Calculated properties

[PET-OMAD-S (machine-learned potential)] bcc elemental lithium, +1.6% equibiaxial strain in (001): atomic volume = 20.3 Å3/atom; vs expt.: unstrained Li (Im-3m): volume 21.61 Å³/atom (293 K, diffraction)
[DFT (PBEsol)] Cr3Si-type Mo₃Al, at a pressure of 12 GPa: atomic volume = 14.2 Å3/atom
[Tersoff (force field)] wurtzite Si₀.₅Ge₀.₅ (P6₃mc, hexagonal), -2.4% equibiaxial strain in (0001): atomic volume = 20.5 Å3/atom
[DFT-LDA] Ba1 Mg2 Si2 (I4/mmm, tetragonal): atomic volume = 22.6 Å3/atom; vs expt.: volume 23.98 Å³/atom (diffraction)
[PET-OMat-S (machine-learned potential)] half-Heusler VFeSb: atomic volume = 16.2 Å3/atom
[DFT (PBE)] InBP2 (R3m): atomic volume = 18.6 Å3/atom
[DFT (PBE)] Cl3 F1 K4 (Pm3̄m, cubic): atomic volume = 30.1 Å3/atom
[DFT (PBEsol)] HfTaCN (P4/mmm): atomic volume = 11.2 Å3/atom
[DFT (PBE)] Mg3ZnO4 (I4/mmm), +1.2% biaxial strain in the (001) plane: atomic volume = 9.9 Å3/atom
[SevenNet-l3i5 (machine-learned potential)] boron nitride (F4̄3m, cubic): atomic volume = 5.9 Å3/atom; vs expt.: volume 5.91 Å³/atom (diffraction)
[r2SCAN meta-GGA] D019 Ni₃Sn: atomic volume = 12.5 Å3/atom; vs expt.: volume 12.89 Å³/atom (diffraction)
[GFN1-xTB (tight binding)] InGaN2 (P-4m2), -2.4% uniaxial strain along [001]: atomic volume = 14.7 Å3/atom
[DFT-LDA] rhombohedral barium metatitanate: atomic volume = 12.4 Å3/atom; vs expt.: volume 12.83 Å³/atom (diffraction)
[PW91+SOC] ScInN2 (P-4m2): atomic volume = 15.3 Å3/atom
[DFT (PBEsol)] wurtzite ZnS (P63mc): atomic volume = 19.2 Å3/atom; vs expt.: volume 19.81 Å³/atom (diffraction)
[DFT (PBE)] hexagonal trilithium antimonide: atomic volume = 19.8 Å3/atom; vs expt.: volume 19.88 Å³/atom (diffraction)
[DFT (PBE)] WNbC2 (Imm2): atomic volume = 11.0 Å3/atom
[LAK] As2 B1 Ga1 (R3m, rhombohedral), -2.25% equibiaxial strain in (0001): atomic volume = 18.2 Å3/atom
[rSCAN] bcc elemental tin (Im3̄m, cubic): atomic volume = 26.8 Å3/atom; vs expt.: Sn (I41/amd): volume 27.05 Å³/atom (diffraction)
[r2SCAN meta-GGA] zinc-blende gallium(III) antimonide (F4̄3m, cubic), +1.5% [111] uniaxial strain: atomic volume = 29.1 Å3/atom
[AM05] Cr1 V1 (Pm3̄m, cubic): atomic volume = 11.9 Å3/atom
[PET-OMAD-S (machine-learned potential)] xenotime YPO4 (I41/amd): atomic volume = 11.9 Å3/atom; vs expt.: volume 11.87 Å³/atom (diffraction)
[optB88-vdW] As2 Ga2 In1 Sb1 (I4̄m2, tetragonal): atomic volume = 28.2 Å3/atom
[DFT (PBEsol)] Zr2Ir (I4/mcm): atomic volume = 19.7 Å3/atom
[DFT (PBEsol)] copper (Fm3̄m, cubic), at a pressure of 4 GPa: atomic volume = 11.1 Å3/atom; vs expt.: Cu (Fm-3m) at ambient pressure: volume 11.49 Å³/atom (180 K, diffraction)
[DFT-LDA] IrO2 (P42/mnm), +2.4% biaxial strain in the (001) plane: atomic volume = 10.6 Å3/atom; vs expt.: unstrained IrO2 (P42/mnm): volume 10.68 Å³/atom (diffraction)
[PET-OMAD-S (machine-learned potential)] delafossite copper scandium oxide (R3̄m, rhombohedral): atomic volume = 12.6 Å3/atom; vs expt.: volume 12.75 Å³/atom (diffraction)
[rVV10] Li2CuGe (F-43m): atomic volume = 13.7 Å3/atom
[PET-OMAD-S (machine-learned potential)] galena (lead monosulfide), at a pressure of 2 GPa: atomic volume = 24.8 Å3/atom; vs expt.: PbS (Fm-3m) at ambient pressure: volume 26.15 Å³/atom (diffraction)
[optB88-vdW] Pt2Si (I4/mmm), at 5 GPa: atomic volume = 15.6 Å3/atom; vs expt.: Pt2Si (I4/mmm) at ambient pressure: volume 15.49 Å³/atom (diffraction)
[PET-MAD-S 1.6+D3(BJ) (machine-learned potential)] zinc-blende boron monophosphide: atomic volume = 11.6 Å3/atom; vs expt.: volume 11.77 Å³/atom (diffraction)
[DFT (PBE)] hexagonal diamond elemental silicon (P6₃/mmc, hexagonal): atomic volume = 20.5 Å3/atom; vs expt.: Si (Fd-3m): volume 20.02 Å³/atom (300 K, diffraction)